Tl2SiSTe2 in I4mm was studied in PBEsol, where its heat of formation equals -0.13 eV/atom. Within HSE06, Zn4KAs3 in P4/mmm is found to have a calculated electronic band gap of 0.79 eV. rhombohedral Zn2GeO4 was studied in PET-OMAD-S+D3(BJ) (machine-learned potential) (remark: without LO-TO splitting), where its highest Γ-point phonon frequency equals 779 cm⁻¹. Experimentally, it has a highest zone-centre phonon of 802 cm⁻¹ (micro-Raman). SrRbCl3 in R-3 was studied in HSE06, where its heat of formation equals -2.41 eV/atom. Within DD-PBE0, Zr2La2O7 in C2/m is found to have a calculated minimum direct band gap of 6.559 eV. Within r2SCAN, Ta4Cu in I4/m is found to have an elastic constant C33 of 240.3 GPa, an elastic constant C44 of 61.64 GPa, a Hill-averaged Poisson ratio of 0.425, a longitudinal sound speed in the polycrystalline material of 3.899 km s⁻¹, a speed of sound (shear waves, polycrystal) of 1.405 km s⁻¹ and a Debye temperature (elastic) of 184.8 K. ordered Fe2CoSi0.25Ge0.75 in P-43m was studied in HSE06, where its density of states within about 0.4 eV of the Fermi energy equals 0.475 states/eV per atom, its degree of spin polarisation around E_F equals -53.76 % and its maximum spin magnetic moment on a single atom equals 3.240 Bohr magnetons. Within r2SCAN, V7Ru in I4/mmm is found to have a volume of 13.2 Å3/atom. Within HSE06, ordered LaCd0.5Zn0.5BiO in P-4m2 is found to have a calculated electronic band gap of 0.81 eV. Ti2ZrAl4O12 in R-3 (-1.5% [11-20] uniaxial strain) was studied in r2SCAN, where its lattice constant a equals 4.881 Å, its length of lattice vector c equals 27.11 Å, its density equals 4.381 g/cc, its mean NN distance equals 1.864 Å, its minimum distance from Zr to its nearest neighbors equals 2.105 Å and its longest Zr–neighbour distance in the first coordination sphere equals 2.111 Å. ReLaK2N4 in I-4 was studied in HSE06 (remark: doubtful: it relaxed to a cell whose proportions differ from the given one's by over 8%), where its CBM effective mass equals 0.87 m_e. Within LDA, Fe2Zr2GeSb in I-42d (non-spin-polarized) (remark: doubtful: it includes the strain energy of another functional's geometry) is found to have an energy relative to the ferromagnetically initialized state of -90.49 meV per Fe atom. CsIBr6 in P-1 (initialized in the P1 phase) was studied in DD-r2SCANH, where its calculated electronic band gap equals 3.41 eV. Within r2SCAN, TiVMo2N4 in P3m1 is found to have a density of states within about 0.2 eV of the Fermi energy of 0.459 states/eV per atom. ordered In0.5Al3.5NP3 in Pmm2 (-1.2% [010] uniaxial strain) was studied in r2SCAN, where its volume equals 18.0 Å3/atom. Within rev-vdW-DF2, CoMn4Nb in F-43m is found to have a density of states within about 0.2 eV of the Fermi energy of 0.924 states/eV per atom, a degree of spin polarisation around E_F of 3.04 % and a maximum spin magnetic moment on a single atom of 0.234 Bohr magnetons.